Computed values

1. KMg2F5 (space group Immm), on the lattice of KCd2F5: r²SCAN m_e* 0.53 m_e
2. Ag₂ZnSiSSe₃ (space group No. 8): HSE06 calculated energy gap 1.61 eV
3. MgCd₄S₃Te₂ (space group No. 160): HSE06 calculated minimum direct band gap 1.013 eV
4. Mg₃Pt₂Sn₂ (space group No. 166): HSE06 atomic volume 19.1 A^3/atom
5. Sr6CSeCl6 (space group P4/mmm): r²SCAN C44 14.47 GPa, Poisson's ratio (Hill) 0.248, longitudinal sound speed in the polycrystalline material 4.459 km s⁻¹, transverse acoustic velocity v_T in polycrystalline form 2.583 km s⁻¹, Debye temperature derived from elastic moduli 274.6 K
6. Ag3AuIn8 (space group Ibam): BEEF-vdW (remark: doubtful: it includes the strain energy of another functional's geometry) energy relative to the P422 ordering -0.771 meV/atom
7. V2Rh (space group I4/mmm): RPA@r²SCAN formation enthalpy -0.28 eV/atom
8. UGeSe (space group No. 139): LDA+SOC density of states N(E) averaged over approximately E_F ± 0.2 eV 1.575 states/eV per atom, maximum atom-resolved spin moment 1.101 Bohr magnetons, magnitude of the largest atomic orbital magnetic moment 1.697 Bohr magnetons [observed: ordered moment = 0.3 μB (UGeTe type, for U)]
9. AgPtCuAl5 (space group P4mm), -0.75% uniaxial strain along [001]: WC calculated energy gap 0.00 eV
10. Ca₅CrSe₆ (space group No. 12): r²SCAN maximum atom-resolved spin moment 3.815 Bohr magnetons
11. B2 cobalt monosilicide: OFR2 atomic volume 10.4 A^3/atom
12. Hg3Sn2Se2Te3 (space group C2/m): PBEsol (remark: without LO-TO splitting) top zone-centre optical mode 135 cm-1
13. ordered GaSe₀.₅S₀.₅ (space group No. 10), +1% strain applied along the [010] axis: AK13 harmonic mean of the directional hole effective masses 0.804 m_e
14. Na3MoO4 (space group I-42m), on the lattice of Na3CrO4: PBEsol average distance from each atom to its closest neighbor 2.028 Å, average distance from the Mo site to its 4 nearest neighbors 1.831 Å
15. Ni₃AuAl₂ (space group No. 191): PET-OMat-S (machine-learned potential) formation enthalpy -0.25 eV/atom
16. InSH (space group No. 6), -2% strain applied along the [001] axis: r²SCAN+D4 m_e* 0.33 m_e
17. Ca₄SbS₂Cl (space group No. 139), in the Ca₄AsS₂Cl lattice: r²SCAN calculated minimum direct band gap 1.335 eV
18. delta-dinickel silicide, [010] axis strained by +2%, remaining dimensions unchanged: HSE06 density of states N(E) averaged over approximately E_F ± 0.4 eV 0.270 states/eV per atom
19. LiVOsSn (space group No. 216): PET-OMAD-S (machine-learned potential) atomic volume 14.6 A^3/atom
20. CsGeN (space group No. 129): PBEsol formation enthalpy 0.16 eV/atom
21. Pd8CuAg (space group P4/m): MACE-MPA-0 (machine-learned potential) (remark: without LO-TO splitting) top zone-centre optical mode 191 cm-1
22. Al₂SiO₅ (space group No. 63): PBEsol transverse acoustic velocity v_T in polycrystalline form 5.812 km s⁻¹, Debye temperature derived from elastic moduli 915.8 K [observed: Al2SiO5 (andalusite, Pnnm): transverse speed of sound = 5.651 km/s (single crystal, Voigt average of single-crystal stiffnesses, Brillouin scattering); Al2SiO5 (sillimanite, Pnma): Debye temperature = 772 K (from elastic constants)]
23. 27H-SiC (space group P3m1), -0.5% biaxial strain in the (0001) plane: r²SCAN+D3(BJ)-ATM atomic volume 10.2 A^3/atom [observed: unstrained SiC (R3m): volume = 10.36 Å³/atom (diffraction)]
24. YbIrIn5 (space group P4/mmm): r²SCAN density of states N(E) averaged over approximately E_F ± 0.2 eV 0.345 states/eV per atom